First-principles data

We ran r2SCAN on Nb5N6 (space group P63/mcm) (-2% biaxial strain in the (11-20) plane) and found that its volume is 10.8 Å³ per atom. Experimentally, unstrained Nb5N6 (P63/mcm) has a volume of 11.02 Å³/atom (diffraction).
When ZnIn2P2Br2 (space group R3m) is calculated with rVV10, the lattice constant a is 4.101 Å, the lattice constant c is 82.32 Å, the density is 4.293 g/cm³ and the mean distance to the nearest neighbour is 2.614 Å.
We ran PET-OMat-S (machine-learned potential) on LiAu2H6 (space group P321) and found that its elastic constant C44 is 27.49 GPa, its Poisson's ratio (Hill average) is 0.279, its longitudinal speed of sound in a polycrystal is 3.234 km/s, its transverse speed of sound in a polycrystal is 1.791 km/s and its elastic Debye temperature is 281.1 K.
We ran PBE on hexagonal Sr₂Pd₅Cd₅ (space group P6̄m2) (+1.2% equibiaxial strain in (0001)) and found that its lattice constant a is 5.818 Å, its lattice constant c is 9.171 Å, its density is 7.841 g/cm³, its mean distance to the nearest neighbour is 2.888 Å, its shortest distance from Pd to its first shell of neighbours is 2.760 Å and its longest distance from Pd to its first shell of neighbours is 3.005 Å.
We ran PBE on rhombohedral InAlSb₂ (space group R3m) (pressure: 1 GPa) and found that its lattice constant a is 4.511 Å, its lattice constant c is 22.12 Å, its density is 4.924 g/cm³, its mean distance to the nearest neighbour is 2.720 Å, its shortest distance from Sb to its first shell of neighbours is 2.673 Å and its longest distance from Sb to its first shell of neighbours is 2.845 Å.
We ran HSE06@PBE on orthorhombic InF₃ (space group Pnma) (in the BiF₃ lattice) and found that its computed smallest direct gap is 4.975 eV. Experiment gives unstrained InF3 (R-3c) a band gap of 8.2 eV.
We ran PBEsol on KTiOSe (space group Pmm2) (-0.75% biaxial strain in the (100) plane) and found that its longest distance from O to its first shell of neighbours is 1.914 Å and its strain normal to the (100) plane is 0.393 %.
We ran PBEsol on trigonal MgCd₅Se₃Te₃ (space group P3m1) (+0.5% [0001] uniaxial strain) and found that its volume is 31.0 Å³ per atom.
When GeSi3 (space group Pmc21) (+4.5% shear strain between [001] and [100]) is calculated with Tersoff (force field) (remark: without LO-TO splitting), the top optical phonon is 525 cm⁻¹. In the lab, Si0.75Ge0.25 (diamond-type random alloy, Fd-3m) shows a highest zone-centre phonon of 502 cm⁻¹ (film, 300 K, Raman scattering).
When orthorhombic Hg₂Cd₂SeSTe₂ (space group Pmm2) is calculated with HSE06+D3(BJ), the computed band gap is 0.65 eV.
When anatase-type ZrO₂ is calculated with LDA, the transverse speed of sound in a polycrystal is 2.622 km/s and the elastic Debye temperature is 367.7 K. In experiments on ZrO2 (phase not stated), the transverse speed of sound is 3660 m/s, or 3.66 km/s (ceramic, sample density 5.70 g/cm3).
We ran PBEsol on tetragonal NaLaTi₂O₆ (space group I4̄2m) (+2.4% biaxial strain parallel to (001), zero out-of-plane strain) and found that its energy relative to the unstrained cell is 15.17 meV/atom and its mean in-plane stress, positive in tension is 8.800 GPa.
We ran PBE on Co (space group Im-3m) and found that its net moment is 1.78 μB per atom. When it is measured, the saturation moment per atom is 1.41 μB (bcc).
We ran PET-OMAD-S (machine-learned potential) on cubic PtInAl (space group F4̄3m) and found that its shear modulus (Hill average) is 27.68 GPa, its Young's modulus (Hill average) is 76.77 GPa, its elastic constant C11 is 150.2 GPa, its elastic constant C12 is 94.29 GPa, its elastic constant C44 is 27.51 GPa and its Poisson's ratio (Hill average) is 0.387.
We ran PBEsol on Ba2ZrSnO6 (space group P4/mmm) (+2.4% biaxial strain in the (110) plane) and found that its static permittivity is 42.6.
When tetragonal Ni₃Al₅ (space group P4/mmm) (-2% equibiaxial strain in (001)) is calculated with PBEsol, the energy relative to the unstrained cell is 4.420 meV/atom and the mean in-plane stress, positive in tension is -2.943 GPa.
We ran MACE-MPA-0 (machine-learned potential) on rhombohedral MgHgSe₂ (space group R3m) and found that its volume is 29.0 Å³ per atom.
We ran PBE on rhombohedral ScAlO₃ (space group R32) (pressure: 8 GPa) and found that its computed band gap is 4.50 eV.
When rhombohedral NaLaS₂ (space group R3̄m) (pressure: 4.5 GPa) is calculated with revPBE, the computed band gap is 2.37 eV.
We ran MS2 on TiGeO4 (space group Pmn21) and found that its hole mass (harmonic mean over directions) is 1.730 m_e.
When rhombohedral PbHgSSe (space group R3m) is calculated with PW91, the volume is 32.3 Å³ per atom.
When cubic ZrOs (space group Pm3̄m) is calculated with WC, the density of states within about 0.2 eV of the Fermi level is 0.206 states/eV per atom and the mean Fermi velocity is 9.333 10⁵ m/s.
We ran PBE on HfZr3C2N2 (space group Cm) (-1.5% biaxial strain in the (100) plane) and found that its density of states within about 0.2 eV of the Fermi level is 0.255 states/eV per atom, its energy relative to the unstrained cell is 9.294 meV/atom and its mean in-plane stress, positive in tension is -8.063 GPa.
We ran PBEsol on cubic Rb₂WBr₆ (space group Fm3̄m) and found that its energy of formation is -1.25 eV per atom. In experiments on it, the formation enthalpy is -1106 kJ/mol (single crystal, 298 K).
When SrSc2SnO6 (space group R32) is calculated with PBE0, the computed band gap is 3.54 eV.
We ran r2SCAN on orthorhombic IrMoO₅ (space group Amm2) (+2.4% equibiaxial strain in (001)) and found that its lattice constant a is 3.852 Å, its lattice constant b is 4.019 Å, its lattice constant c is 12.27 Å, its density is 6.439 g/cm³, its mean distance to the nearest neighbour is 1.913 Å and its shortest distance from O to its first shell of neighbours is 1.768 Å.
When Ni3In2Bi2 (space group C2/m) (+3% biaxial strain in the (100) plane) is calculated with PBEsol, the volume is 19.5 Å³ per atom.
When triclinic Si₅Ge₇P₁₆ (space group P1) is calculated with r2SCAN, the energy of formation is 0.07 eV per atom.
We ran PET-OMat-S (machine-learned potential) on tetragonal MnFeNi (space group I4mm) (+1.5% equibiaxial strain in (001)) and found that its volume is 11.4 Å³ per atom.
When Cs2NaFeF6 (space group Fm-3m) is calculated with r2SCAN, the computed band gap is 2.77 eV.
We ran PET-OMat-S (machine-learned potential) on rhombohedral NbCu (space group R3̄m) and found that its volume is 15.6 Å³ per atom.
We ran PET-OMAD-S (machine-learned potential) on C54-TiSi₂ (+2.4% [100] uniaxial strain) and found that its energy relative to the unstrained cell is 6.811 meV/atom and its uniaxial stress, positive in tension is 6.446 GPa.